Calculated properties

TaRb₃Se₂Po₂ (110) surface (Fmm2), 21.2 Å slab; PBEsol; surface formation energy 0.2 J/m^2
PdPtSn (P-62m), Al substituting for Sn (next to 6 Pd and 3 Pt), 1 in 9; r²SCAN+SOC (remark: doubtful: it includes the strain energy of another functional's geometry); ΔE_sub -0.9 eV
Al₄CuPd₃La₂ (P4̄m2), substitutional Li on the Pd site (4-fold site), 1 out of 12; HISS; average DOS within approximately ±0.4 eV of the Fermi level 0.570 states/eV per atom
Mg6Pd2Cu (P-3m1), (11-20) surface, 4.6 Å film; r2SCAN; average distance from each atom to its closest neighbor 2.655 Å; film thickness measured between the outermost atomic centers 3.124 Å; minimum interatomic distance 2.598 Å
Ni3V2O8 (Cmce); r²SCAN+rVV10; calculated largest energy gap near the Fermi level 1.670 eV; calculated HOMO-LUMO gap 1.670 eV; vs measured: band gap 2.35 eV (Kagome staircase, commensurate antiferromagnetic state, single crystal, 1.6 K, optical absorption)
Al4P3As (P3m1), (11-20) surface, 7.8 Å film; HSE06; calculated direct gap Eg,dir 2.565 eV
K2YBiS4 (P2/m), neutral K vacancy (site 2 of 2), 32-atom cell, from the pure elements; PET-OMat-S (machine-learned potential); formation enthalpy 2.8 eV
fct PtCo; r2SCAN; magnetic moment 1.2 μB/atom; vs measured: net moment 1.2 μB/atom
MoTe₂ (P6̄m2), 2D sheet, layer count 4; r²SCAN+rVV10; calculated direct gap Eg,dir 1.117 eV; vs measured: bulk MoTe2 (P63/mmc): smallest direct gap 1.03 eV (room-temperature photoluminescence)
Al₃Zn₄CuLa₂ (P4̄m2), neutral Zn vacancy defect (site 2 of 3), 30-atom supercell, referenced to the pure elements; SG4 (remark: doubtful: it includes the strain energy of another functional's geometry); formation enthalpy 1.4 eV
Ba4HfSn2RuO12 (R-3m); N12 (remark: doubtful: it includes the strain energy of another functional's geometry); energy relative to the composition-weighted average of Ba₄HfRu₃O₁₂ and Ba₄HfSn₃O₁₂ in their R3̄m forms 9.200 meV/atom
Cd₃LiKO₄ (Cm), substitutional N on the O site (site 1 of 4), 1 out of 12; HSE06; calculated largest energy gap near the Fermi level 1.692 eV; calculated HOMO-LUMO gap 1.692 eV; total spin moment ms of the cell 1 μ_B; largest local magnetic moment (spin contribution) 0.763 μ_B
Ni4Au2Si7 (C2/m), (001) surface, 7.5 Å film; r2SCAN; average distance from each atom to its closest neighbor 2.305 Å; film thickness measured between the outermost atomic centers 6.086 Å; minimum interatomic distance 2.227 Å
BaSi₂ (P6/mmm); r2SCAN; a 4.118 Å; lattice parameter c 5.116 Å; vs measured: a = 4.39, c = 4.83 Å (diffraction)
PdCa₂H₄ (I4/mmm); LC-ωPBE; calculated largest energy gap near the Fermi level 3.892 eV; calculated HOMO-LUMO gap 3.892 eV
Al₂AgCuPtRhTi₂ (I4̄); r²SCAN+SOC; formation energy per atom -0.6 eV atom⁻¹
InZnPd₂ (Fm3̄m), neutral Zn vacancy defect, calculated in a cell of 32 atoms; HSE06; average DOS within approximately ±0.4 eV of the Fermi level 0.318 states/eV per atom
BiAlSr₂O₆ (P2₁/c), neutral O vacancy defect (site 3 of 3), calculated in a cell of 40 atoms; DD-RSH-CAM; calculated largest energy gap near the Fermi level 3.177 eV; calculated HOMO-LUMO gap 3.177 eV
AgZnInTe3 (Cm), (010) surface, 8.9 Å film; HSE06; surface formation energy 0.2 J/m^2
ordered In₀.₂Ga₀.₈As (I4̄m2); SevenNet-l3i5 (machine-learned potential); lowest zone-center optical phonon frequency (negative if imaginary) 49.51 1/cm
Mg6Zn2S3O2SeTe2 (Pmm2); r2SCAN; mass per unit volume 3.564 g/cm³; average distance from each atom to its closest neighbor 2.250 Å; a 4.075 Å; cell length b 8.222 Å; lattice parameter c 10.28 Å; average Zn nearest-neighbor distance 2.343 Å
Co₅Fe₃ (R3̄m); r²SCAN+rVV10; average DOS within approximately ±0.4 eV of the Fermi level 0.664 states/eV per atom; spin polarisation in the vicinity of the Fermi level -59.35 %; largest local magnetic moment (spin contribution) 3.048 μ_B
In₈N₃As₅ (I4̄m2), neutral N vacancy defect (site 1 of 2), 32-atom supercell, referenced to the pure elements; r²SCAN-L (remark: doubtful: it includes the strain energy of another functional's geometry); formation enthalpy 0.5 eV
Cr₇Mo₆ (101̄1) surface (R3̄m), 4.1 Å slab; PBEsol (remark: doubtful); WF 4.3 eV
ZnAgMg₂Ba (100) surface (I4mm), 9.1 Å slab; HSE06 (remark: doubtful: it includes the strain energy of another functional's geometry); surface formation energy 0.6 J/m^2
ordered AlP₀.₈₇₅As₀.₁₂₅ (Amm2), neutral P vacancy defect (site 2 of 5), calculated in a cell of 32 atoms; PBEsol (remark: doubtful); total spin moment ms of the cell 1 μ_B
NiIrSr₂O₆ (100) surface (I4/m), 5.5 Å slab; HSE06; conduction band minimum below the vacuum level 4.4 eV
Nb2FeGa3 (P63/mmc), (10-10) surface, 13.1 Å film; HISS (remark: doubtful); WF 4.3 eV
Fe₄Mo (I4/mmm); r2SCAN (remark: doubtful); a 2.906 Å; lattice parameter c 14.66 Å; mass per unit volume 8.569 g/cm³; average distance from each atom to its closest neighbor 2.499 Å; minimum interatomic distance 2.478 Å
ordered Si₃.₅Ge₁.₅C₂ (P1), neutral Si vacancy defect (site 6 of 7), calculated in a cell of 28 atoms; HSE06 (remark: doubtful: the cell, or its vacuum, may be too small for this result); average DOS within approximately ±0.4 eV of the Fermi level 0.154 states/eV per atom
Pt2Ni3 (Pm); PBEsol; formation energy per atom 0.0 eV atom⁻¹
UAsS (100) surface (I4/mmm), 5.7 Å slab; PBEsol; surface formation energy 1.3 J/m^2